Computed values

sX-LDA run on ordered Hf0.25Zr0.75O2 (I-42m) finished: calculated band gap E_g = 5.66 eV
BLYP run on Mg6AuAg (I4/mmm) finished: calculated band gap E_g = 0.00 eV
r²SCAN run on MgSc2HfO6 (R3) finished: calculated band gap E_g = 5.13 eV
vdW-DF run on Ba2LaNbO6 (R-3), at the lattice parameters of Ba2LaBiO6 finished: calculated band gap E_g = 2.86 eV
PBE0-1/3 run on CsRbNa2Ti2O6 (Amm2), +1.2% uniaxial strain parallel to [100] finished: calculated band gap E_g = 6.87 eV
r²SCAN run on Ba2SrMoO6 (Fm-3m) finished: calculated band gap E_g = 2.51 eV
HISS run on CuGeF6 (P-1) finished: calculated band gap E_g = 5.93 eV
EV93 run on WMo3SSe7 (P3m1) finished: calculated band gap E_g = 0.64 eV
HSE06 run on AuAgInSn3 (Pmm2) finished: calculated band gap E_g = 0.00 eV
DD-r2SCANH run on Sn3SbO4F3 (R3) finished: calculated band gap E_g = 4.45 eV
ωB97X run on HfZrGe2O8 (I-4m2), (100) biaxial strain, ε_∥ = +3%, ε_⊥ = 0 finished: calculated band gap E_g = 10.92 eV
HSE06 run on ordered In0.25Al0.75Sb (Pmm2) finished: calculated band gap E_g = 1.52 eV
HSE06 run on HfZrPtS6 (P3m1) finished: calculated band gap E_g = 1.32 eV
HSEsol run on PNO (I2_12_12_1), -3% biaxial strain parallel to (010) finished: calculated band gap E_g = 6.40 eV
PBEsol run on NiAs-type MgTe (P6_3/mmc), -1.5% biaxial strain parallel to (11-20) finished: calculated band gap E_g = 0.77 eV; vs experimental value: unstrained MgTe (phase not stated): band gap 3.49 eV
HSE06 run on HfRhPdSn (F-43m), at the lattice parameters of HfRhNiSn finished: calculated band gap E_g = 0.00 eV
HSE06 run on MgCd2S3 (Immm), +3% shear strain between [010] and [001] finished: calculated band gap E_g = 1.64 eV
HISS run on InGa3TiSb5 (R3m) (remark: doubtful: the run may have ended in a false, metastable or unconverged electronic or spin state) finished: calculated band gap E_g = 0.00 eV
WC run on ScBr2I (P6_3/mmc) finished: calculated band gap E_g = 0.00 eV
AM05 run on α′-Ag3In (Pm-3m), -1% uniaxial strain along [111] finished: calculated band gap E_g = 0.00 eV
r2SCAN+SOC run on Ba3Lu4O9 (R3), -0.75% uniaxial strain along [1-100] finished: calculated band gap E_g = 3.77 eV; vs experimental value: unstrained Ba3Lu4O9 (R3): band gap 5.64 eV (powder, diffuse reflectance)
HSE06 run on Mg4STe3 (Amm2) finished: calculated band gap E_g = 2.49 eV
HSE06 run on CuZn2GaTe4 (I-42m), +0.8% biaxial strain parallel to (100) finished: calculated band gap E_g = 1.64 eV
HSE06 run on Ga2AsSb (P-4m2) finished: calculated band gap E_g = 0.80 eV; vs experimental value: GaAs0.5Sb0.5 (alloy, F-43m): band gap 0.81 eV